Calculated properties

## mercury zinc selenide Hg2ZnSe3 [P3m1]
Stillinger-Weber (force field) results
average volume per atom: 26 Å³/atom

## ZnPbPAs [R3m]
PBEsol results
theoretical electronic band gap: 0.0 eV

## SeO2 (selenium(IV) oxide) [P42/mbc]
rVV10 results
remark: without LO-TO splitting
highest Γ-point phonon frequency: 868 cm^-1

## lithium magnesium mercury arsenide LiMgHgAs [F-43m]
PBEsol results
remark: without LO-TO splitting
highest Γ-point phonon frequency: 250 cm^-1

## TiW3S5Te3 [P3m1]
HSE06+D3(BJ) results
average volume per atom: 19 Å³/atom

## GaAl2PAs2 [Imm2]
HSE06 results
theoretical electronic band gap: 2.1 eV

## ordered Sc0.75Al0.25N [C2/m]
PBEsol results
remark: without LO-TO splitting
highest Γ-point phonon frequency: 666 cm^-1

## K3AgC4N4 [R3c]
PET-OMat-S (machine-learned potential) results
G_VRH: 5.00 GPa
Young's modulus (Voigt–Reuss–Hill average): 13.71 GPa
C11: 23.61 GPa
C12: 13.13 GPa
C13: 14.36 GPa
C33: 27.01 GPa

## MnS2 [R-3m], +3.6% biaxial strain in the (0001) plane
LDA results
electronic density of states near the Fermi level (within about 0.2 eV): 0.346 states/eV per atom
Fermi-surface average of v_F: 2.782 10⁵ m/s
spin polarization around the Fermi energy: -52.74 %
largest atomic spin magnetic moment: 3.061 μB
energy difference ΔE with respect to the unstrained lattice: 8.720 meV/atom
average in-plane stress (tensile positive): 2.519 GPa
expt.: unstrained MnS2 (pyrite, Pa-3): ordered moment = 5 μB (for Mn)

## CaMgPH [P4/nmm]
HSE06 results
remark: without LO-TO splitting
highest Γ-point phonon frequency: 930 cm^-1

## BaBi2ZrO6 [R-3]
WC results
theoretical E_g^dir: 2.284 eV

## C2HgN2 [I-42d], at 2 GPa
HSEsol results
theoretical E_g^dir: 6.048 eV

## Rh2PtNiAl4 intermetallic [R-3m], shear strain of +1.5% between the [1-100] and [0001] directions
HSEsol results
electronic density of states near the Fermi level (within about 0.2 eV): 0.383 states/eV per atom
energy difference ΔE with respect to the unstrained lattice: -1.232 meV/atom
shearing stress (τ): -1.916 GPa

## ordered GaP0.2As0.6Sb0.2 [Imm2], in the Al5PAs3Sb lattice
HSE06 results
theoretical E_g^dir: 1.105 eV

## ordered K0.5Li0.5MgBi [P4mm]
PBEsol results
remark: doubtful: two programs disagree under PBEsol; without LO-TO splitting
highest Γ-point phonon frequency: 265 cm^-1

## barium lutetium oxide BaLu2O4 [Cmcm]
SCAN+rVV10 results
theoretical electronic band gap: 3.2 eV

## MoNbS2Se2 [P-6m2]
LDA results
electronic density of states near the Fermi level (within about 0.2 eV): 0.583 states/eV per atom

## RuRh3Al4 [P4/mmm]
r2SCAN results
electronic density of states near the Fermi level (within about 0.2 eV): 0.203 states/eV per atom

## NbRuNiCu intermetallic [Pmmm]
r2SCAN results
frequency of the lowest Γ-point optical mode (negative values denote imaginary frequencies): 158.0 cm^-1
electron-phonon coupling parameter: 0.108
electronic mean free path at T = 300 K: 24.09 nm

## LaCoO3 (lanthanum cobalt oxide) [R-3c]
mBEEF results
remark: doubtful: it includes the strain energy of another functional's geometry
E_f: -2.6 eV/atom
expt.: formation enthalpy = -1232 kJ/mol, or -2.554 eV/atom (powder, 298.15 K, acid solution calorimetry)

## MnRu3Ga2 intermetallic [P-3m1]
PBEsol results
B_0: 240 GPa

## La2NiZn intermetallic [Amm2], ε_biax = +3% in the (001) plane
r2SCAN results
electronic density of states near the Fermi level (within about 0.2 eV): 0.927 states/eV per atom
Fermi-surface average of v_F: 2.446 10⁵ m/s
energy difference ΔE with respect to the unstrained lattice: 8.093 meV/atom
average in-plane stress (tensile positive): 1.647 GPa

## strontium nickel arsenide SrNi2As2 [I4/mmm], ε_biax = -1.5% in the (100) plane
r2SCAN results
remark: without LO-TO splitting
highest Γ-point phonon frequency: 248 cm^-1

## BeZn4SeTe4 [Imm2], -0.75% biaxial strain in the (001) plane
r2SCAN results
remark: without LO-TO splitting
highest Γ-point phonon frequency: 443 cm^-1

## yttrium aluminum iodide YAlI4 [C2/m]
rev-vdW-DF2 results
theoretical electronic band gap: 0.5 eV

## Cs4Cu2AuAg intermetallic [Pmm2]
MACE-MPA-0 (machine-learned potential) results
average volume per atom: 43 Å³/atom

## AuNi2Sn intermetallic [P4/mmm]
r2SCAN results
E_f: 0.0 eV/atom

## nickel platinum arsenide Ni3PtAs8 [R-3]
PBEsol results
E_f: -0.3 eV/atom

## molybdenum tungsten silicide Mo2WSi6 [C222]
PET-MAD-S 1.6 (machine-learned potential) results
frequency of the lowest Γ-point optical mode (negative values denote imaginary frequencies): 167.6 cm^-1

## Mo3WO12 [P1], -1.5% biaxial strain in the (001) plane
PBEsol results
average volume per atom: 13 Å³/atom

## Ta5Nb [P4/mmm]
MACE-MPA-0 (machine-learned potential) results
G_VRH: 29.78 GPa
Young's modulus (Voigt–Reuss–Hill average): 84.98 GPa
C11: 236.6 GPa
C12: 170.8 GPa
C13: 171.4 GPa
C33: 238.6 GPa

## zirconium copper germanide ZrCu2Ge [Fm-3m]
PBEsol results
remark: without LO-TO splitting
highest Γ-point phonon frequency: 194 cm^-1